Computed values

WMoO6 (P4mm) by mBJ -> calculated widest band gap in the vicinity of the Fermi level 0.951 eV, calculated electronic gap between occupied and empty levels 0.951 eV
Mg3MnTe4 (P-4m2), V_Te⁰ defect (next to 4 Mg), 32-atom cell, from the pure elements by LDA (remark: doubtful: it includes the strain energy of another functional's geometry) -> defect formation energy 3.90 eV
Pd3PtGe4 (Pm) by PBEsol -> formation enthalpy -0.52 eV atom⁻¹
Zn2SeS (P-4m2) by PBEsol -> orientationally averaged electronic relative permittivity ε_r,∞ 6.717, long-wavelength refractive index n_∞ averaged over polarisation directions 2.592
copper, (0001) surface slab, about 10 Å thick, with Co for the outermost Cu by PBEsol -> electron work function 5.29 eV
CuPt-ordered Ga2AsSb (R3m), (11-20) surface, 6.3 Å film by PBEsol -> γ_surf 0.61 J/m²
Mn2CoPd (P4/mmm), (1 1 0) face, 4.1 Å film by PET-OMat-S (machine-learned potential) -> γ_surf 1.78 J/m²
Zn2Cd2SSeTe2 (Pmm2) by PBEsol -> CBM effective mass 0.08 m_e
Hf3TiN4 (Pm-3m) by WC (remark: doubtful: it includes the strain energy of another functional's geometry) -> enthalpy of mixing ΔH_mix from the Fm-3m end members TiN and HfN 22.01 meV per atom
CsAuI2Cl (I4/mmm) by PBEsol -> average volume per atom 36.7 Å^3/atom
PdPtGe2 (Pmn2_1) by PBE -> D(E) averaged from about 0.2 eV below to about 0.2 eV above E_F 0.256 states/eV per atom
Al6PN5 (Cm) by SevenNet-l3i5 (machine-learned potential) -> average volume per atom 11.9 Å^3/atom
LaNiBN (P4/nmm), (0 0 1) face, 14.9 Å film by r2SCAN -> electron work function 2.17 eV
B1 scandium monosulphide, P_S defect, 1 in 16 by r2SCAN -> substitution energy E_sub 0.41 eV
Cs2AgInCl6 double perovskite (Fm-3m) by PET-OMat-S (machine-learned potential) -> formation enthalpy -1.56 eV atom⁻¹
HgZnS2 (P3m1), neutral Zn-on-Hg antisite, 36-atom cell, from the pure elements by PBE -> defect formation energy -1.38 eV
wurtzite SiGe, (10-10) face, 16.9 Å film, hydrogen-capped by PBE -> calculated E_g (direct) 0.637 eV
B19 TiPt (Pmma), neutral Pt vacancy, 32-atom cell by rev-vdW-DF2 -> D(E) averaged from about 0.4 eV below to about 0.4 eV above E_F 1.015 states/eV per atom
In2TeS, two-dimensional (2D) nanosheet by r2SCAN (remark: doubtful) -> electron affinity 3.72 eV
Ni4TiGeO8 (F-43m), N_O defect (next to 1 Ge), 12.5% N by PBE+U (remark: not the ground state) -> total spin moment per cell 7 Bohr magnetons, largest local magnetic moment (spin contribution) 1.786 Bohr magnetons
CdHgS2 (P3m1), neutral S vacancy (site 5 of 6), 36-atom cell, from the pure elements by WC -> defect formation energy 2.35 eV
AuCu2Sn (Cmcm), (0 0 1) face, 4.4 Å film by PBEsol -> average distance from each atom to its closest neighbor 2.635 Å, vertical distance between the film's topmost and bottommost nuclei 2.732 Å, smallest interatomic separation 2.542 Å
Nb (Im-3m), (111) surface, 3.8 Å film by EAM (force field) (remark: doubtful) -> γ_surf 2.29 J/m² [measured: Nb (Im-3m): mean surface energy 2.1 J/m² (high temperature, near melting point)]
WMoS2Se2 (P3m1), Bi_Se defect (site 1 of 4), 1 in 12 by HSEsol (remark: doubtful: the moment doesn't fit the electron count, so bands are partly filled on this k-mesh) -> calculated widest band gap in the vicinity of the Fermi level 0.534 eV, calculated electronic gap between occupied and empty levels 0.000 eV, total spin moment per cell 0.504 Bohr magnetons, largest local magnetic moment (spin contribution) 0.097 Bohr magnetons [measured: WMoS2Se2 (alloy, P63/mmc): optical gap 1.74 eV (nanostructure, UV-Vis absorbance)]